Calculated properties

* monoclinic WSSe (Cm), (100) plane strained biaxially by +1.6%: DFT-LDA hole mass (harmonic mean over directions) 0.653 m_e
* hexagonal Ni2Cu3Co3 (P-6m2): DFT (PBE) density 8.203 g/cm³, mean distance to the nearest neighbour 2.318 Å, lattice constant a 3.990 Å, lattice constant c 7.120 Å, mean distance from the Co site to its first shell of neighbours 2.514 Å
* tetragonal GaAlBi2 (P-4m2): PET-OMAD-S (machine-learned potential) volume 31.9 Å³/atom
* 1T-HfS2, (0001) plane strained biaxially by -2%: GW (G0W0@PBE) computed smallest direct gap 2.699 eV
* Y6ScGaN8 (C2/m): DFT-LDA computed smallest direct gap 0.487 eV
* RbLaCuO3 (Imm2), at 8 GPa: PW91 density of states within about 0.2 eV of the Fermi level 0.157 states/eV per atom
* monoclinic Ti2SiN4 (Cc): PET-OMat-S (machine-learned potential) (remark: doubtful: it relaxed to a cell whose proportions differ from the given one's by over 8%) bulk modulus 121 GPa
* orthorhombic AuFeOTe (Cmme), (001) plane strained biaxially by -1.5%: DFT (PBE) computed band gap 0.00 eV
* zinc-blende InP (F-43m): rev-vdW-DF2 volume 26.0 Å³/atom; vs expt.: volume = 25.27 Å³/atom (diffraction)
* Cr3PtN (Pm-3m): rSCAN computed band gap 0.00 eV
* orthorhombic LuMo2Fe10 (Immm): DFT (PBE) energy of formation -0.02 eV/atom
* pyrophanite (MnTiO3), (0001) plane strained biaxially by -1.5%: PBE+U net moment 0.00 μB/atom
* CdCuO2 (R3m), +0.5% uniaxial strain along [0001]: DFT (PBE) lattice constant a 3.391 Å, lattice constant c 17.06 Å, density 6.098 g/cm³, mean distance to the nearest neighbour 2.037 Å, shortest distance from Cu to its first shell of neighbours 1.973 Å, longest distance from Cu to its first shell of neighbours 2.024 Å
* cubic In4Sb3P (P-43m): r2SCAN meta-GGA volume 32.6 Å³/atom
* orthorhombic MgZnSiO4 (Imma): HSE06@PBE computed smallest direct gap 5.207 eV
* klockmannite CuSe (P63/mmc), (0001) biaxial strain, ε∥ = +1.5%, ε⊥ = 0: r2SCAN meta-GGA density of states within about 0.4 eV of the Fermi level 0.356 states/eV per atom, energy relative to the unstrained cell 5.218 meV/atom, mean in-plane stress, positive in tension 2.886 GPa
* rutile TiO2 (P42/mnm), -3% biaxial strain in the (110) plane: DFT-LDA (remark: without LO-TO splitting) top optical phonon 889 cm-1; vs expt.: unstrained TiO2 (rutile, P42/mnm): highest zone-centre phonon = 826 cm⁻¹ (single crystal, B2g mode)
* trigonal Al2Cu (P-3m1): r2SCAN meta-GGA density of states within about 0.2 eV of the Fermi level 0.230 states/eV per atom
* monoclinic Pb4SnTe5 (C2/m), (100) plane strained biaxially by +1%: MACE-MPA-0 (machine-learned potential) volume 35.2 Å³/atom
* orthorhombic VTa2NbO8 (Imm2): r2SCAN meta-GGA density of states within about 0.4 eV of the Fermi level 0.243 states/eV per atom, spin polarisation near the Fermi level 36.68 %, largest spin moment on one atom 1.732 μB
* cubic AgCo3 (Pm-3m): r2SCAN meta-GGA density of states within about 0.2 eV of the Fermi level 0.684 states/eV per atom, mean Fermi velocity 3.695 10⁵ m/s, spin polarisation near the Fermi level -65.71 %, largest spin moment on one atom 2.005 μB
* orthorhombic V2TaNbO8 (Imm2), antiferromagnetic order between adjacent (001) planes: DFT (PBEsol) net moment 0.00 μB/atom
* Sb2SeTe2, sheet, -1.5% uniaxial strain along a shortest lattice vector: r2SCAN meta-GGA hole mass (harmonic mean over directions) 0.269 m_e, energy relative to the unstrained cell 1.361 meV/atom, uniaxial stress, positive in tension -0.950 N/m
* CuAu-I-type Ga2AsSb: DFT (PBE) lowest optical phonon at the zone centre (negative if imaginary) 60.97 cm⁻¹
* orthorhombic Ba4SrZr5O15 (Cmmm), (001) plane strained biaxially by +2.25%: rigid-ion Morse (force field) volume 15.2 Å³/atom
* AgInAsCl (I212121): DFT-LDA (remark: doubtful: the gap is so narrow that the bands may be crossed or inverted) computed smallest direct gap 0.301 eV
* monoclinic Sn3GeSi2N8 (Pm): MACE-MPA-0 (machine-learned potential) (remark: without LO-TO splitting) top optical phonon 878 cm-1
* monoclinic Co2Ni3Cu2 (Cm), uniaxially strained by -0.8% along [001]: EAM (force field) energy relative to the unstrained cell 0.300 meV/atom, uniaxial stress, positive in tension -1.063 GPa
* trigonal In6N5P (P3m1): PBE+D3 computed band gap 0.00 eV
* trigonal Ge3Si5 (P3m1), (0001) biaxial strain, ε∥ = -1.5%, ε⊥ = 0: Tersoff (force field) (remark: without LO-TO splitting) top optical phonon 535 cm-1
* hexagonal Co2Ge: DFT (PBEsol) density of states within about 0.2 eV of the Fermi level 1.119 states/eV per atom
* alpha-Bi2SeO5, (100) plane strained biaxially by -4.5%: r2SCAN+D3(BJ) (remark: doubtful) energy relative to the unstrained cell 24.06 meV/atom